Simulation summary

BiSbTe2S [R3m] by r2SCAN meta-GGA => heat of formation -0.25 eV per atom
LiBe2GaSe4 [I-42m] by r²SCAN+rVV10 => V/N 19.6 A^3/atom
RbAuS2 [P4/mbm] by G0W0 with the Bethe-Salpeter equation (from r²SCAN) => lowest direct exciton energy (G0W0+BSE) 2.16 eV, calculated exciton binding energy included in the optical gap 0.74 eV
wurtzite-derived CdGeN2 by r²SCAN+rVV10 => highest principal lattice thermal conductivity (LTC) at 300 K from an r2SCAN phonon BTE calculation 28.87 W m⁻¹ K⁻¹
Sb3Te2S8 [C2/m] by r²SCAN, intrinsic part, bands filled at 300 K => r²SCAN intrinsic SHC for a spin current polarized along its flow direction 107 ħ/e S/cm, spin Hall conductivity (r2SCAN) 56 ħ/e S/cm
Hf3MoZn2(10-14) surface [P-3m1] by r2SCAN meta-GGA => surface energy per unit area 2.25 J m⁻²
CrWO4 [Cmmm] by r2SCAN meta-GGA => calculated E_g (direct) 0.15 eV
Mg7Pt2Au2 [I4/mmm], (110) surface by r2SCAN meta-GGA => E_vac − E_F 4.14 eV
Fe2V4O13 [P21/c] by r²SCAN+U => V/N 14.8 A^3/atom; vs measured: volume 14.66 Å³/atom (diffraction)
Y3Au4Ga7 [C2/m], (51-2) surface by r2SCAN meta-GGA => surface energy per unit area 1.00 J m⁻²
CsYCdSe3 [Cmcm] by HSE06's gap, shifted by Allen-Heine-Cardona theory (r²SCAN) and a learned potential's expansion (of a structure that only it relaxed) => 300 K electronic band gap with lattice vibrations treated in r²SCAN 2.85 eV
CuInSiS4 [I-4] by AMSET without the carriers' screening of phonons (r²SCAN's bands fitted to HSE06's, with spin-orbit coupling) => hole mobility at 600 K (AMSET) 3 cm2/V·s, maximum p-type power factor at 600 K from AMSET 9.1 μW/(cm K²), S (AMSET, p = 10¹⁹ cm⁻³, T = 600 K) 551 uV/K, p-type zT_max at 600 K for an assumed κ_lat 0.45, AMSET-calculated p-type mobility at 600 K along the axis with the second-highest mobility 3 cm2/V·s, hole POP scattering rate at 600 K (undoped crystal) 275.7 per ps
δ-HfN by PBEsol, harmonic => minimum PBEsol ω_opt at Γ (< 0 if imaginary) 503 cm⁻¹, highest Γ-point phonon frequency without LO-TO splitting (PBEsol) 503 cm⁻¹, lowest phonon frequency at cell-doubling q-points (PBEsol, negative if imaginary) 122 cm⁻¹, PBEsol frequency of the most unstable phonon mode (negative, or 0 if no mode is unstable) 0 cm⁻¹, ω_max (PBEsol phonons) 551 cm⁻¹, ⟨ω_ph⟩ from PBEsol 323 cm⁻¹
Pr3AsSe2 [P-3m1] by r2SCAN meta-GGA => V/N 27.7 A^3/atom
La3InTe6 [P21212] by r²SCAN+rVV10, averaged at 300 K => direction-averaged hole mass 0.89 m_e
Cr3B4 [Immm], NSP calculation by r2SCAN meta-GGA => heat of formation -0.36 eV per atom; vs measured: Cr3B4 (orthorhombic, Immm): formation enthalpy -281.2 kJ/mol, or -0.4163 eV/atom (298 K)
Ho3Rh3Ga8(001) surface [Immm] by r2SCAN meta-GGA => E_vac − E_F 4.05 eV
C3S2 [Cmce] by BSE on r²SCAN => X-ray linear dichroism (XLD) at the carbon K edge 6.70 Mb, BSE core-exciton binding energy of the first C K-edge peak 2.9 eV
LiNbO3-type ZnTiO3 [R3c] by r²SCAN+U => modulus of rigidity (G) 82 GPa, E 217 GPa
CuInP2Se6 [R-3] by r²SCAN+rVV10 => modulus of rigidity (G) 18 GPa, E 45 GPa
MnFe7 [Pmmm] by r2SCAN meta-GGA => heat of formation 0.07 eV per atom
Sr2Au3Bi(011) surface [Pmmn] by r2SCAN meta-GGA => surface energy per unit area 0.50 J m⁻²
hexagonal La(OH)3 by r2SCAN meta-GGA => magnetic moment per atom 0.00 Bohr magnetons per atom
Ti2GeN [P63/mmc] by r²SCAN, with independent particles => extinction coefficient k of the film at 365 nm 2.43, n_film(365 nm) 2.41
LiAlSnSe4 [I-4] by r²SCAN+rVV10 => heat of formation -0.87 eV per atom
GeAs4Se4 [P-3m1] by Meep, on r²SCAN+D4 => 193 nm extinction ratio as a wire-grid polarizer 8.1 dB, wire-grid polarizer transmittance at 193 nm 24 %
trigonal Te [P3121] by r²SCAN+rVV10 => absolute ratio of negative- to positive-Grüneisen mode contributions to thermal expansion at 300 K, calculated with r²SCAN 10 %, maximum directional CTE α_max (r2SCAN, 300 K) 30.8 ×10⁻⁶ K⁻¹, minimum principal CTE α_min at 300 K (r2SCAN) -1.3 ×10⁻⁶ K⁻¹, lowest axial thermal expansivity at 300 K from DFT using r2SCAN with dispersion -1.3 ×10⁻⁶ K⁻¹
TaNb4C4 [C2/m] by r²SCAN+rVV10 => ρ_calc 9.06 g/cm³, energy above the lowest-energy combination of other phases 16 meV per atom, energy of cohesion 8.07 eV per atom, DOS at E_F 0.29 per eV per atom
full-Heusler Co2MnAl by r2SCAN meta-GGA => max. atomic moment 2.86 μ_B, magnetization 1.06 T, absolute value of the spin polarization at E_F 37 %, magnetic energy difference ΔE = E_other − E_FM (lowest-energy other order) 40 meV per magnetic atom; vs measured: saturation magnetisation 0.988 T (bulk)
Hf8C5 [R-3m] by r2SCAN meta-GGA => rms group velocity of electrons at the Fermi energy 3.30 10⁵ m/s
CsCl-type ThBi(110) surface by r2SCAN meta-GGA => surface energy per unit area 0.68 J m⁻²
YAlS3 [Ama2] by r2SCAN meta-GGA => ε_∞ 4.29, min. optical phonon freq. (Γ point) 40 cm⁻¹, highest optical phonon frequency for q → 0 including the nonanalytic term 531 cm⁻¹, mean wavenumber of the polar vibrational modes 231 cm⁻¹